Calculated properties

## CaF<sub>2</sub> (Fm-3m), +2% strain applied along the [001] axis
r2SCAN+D3(BJ) results
volume: 13.5 Å^3/atom
experiment: unstrained CaF2 (Fm-3m): volume = 13.59 Å³/atom (diffraction)